Calculated properties

DD-RSH-CAM predicts that Sr2ThLi2Te5 (C2/m) has a calculated smallest direct gap of 1.939 eV.

r2SCAN meta-GGA predicts that MgGa2O4 (R3m) has a formation energy of -2.4 eV/atom.

HSE06 hybrid DFT predicts that Bi2SO6 (Ccce) has a calculated band gap of 3.7 eV.

r2SCAN+D3(BJ) gives Cd6TeS5 (Cm) a lowest optical phonon at the zone centre (negative if imaginary) of 29.92 cm⁻¹.

r2SCAN meta-GGA gives Li5NBr2 (Immm) (under an applied pressure of 8 GPa) a static dielectric constant of 6.

OFR2 predicts that MnCo2S4 (P-1) (remark: not the ground state; doubtful: it includes the strain energy of another functional's geometry) has a formation energy of -0.6 eV/atom.

HSE12s gives Cu2ZnSiS4 (Pc) a volume of 18 Å³/atom. In experiments on Cu2ZnSiS4 (Pmn21), the volume is 18.26 Å³/atom (296 K, diffraction).

RS-DDH gives Ba2SrMgS4 (Cmmm) a calculated band gap of 3.6 eV.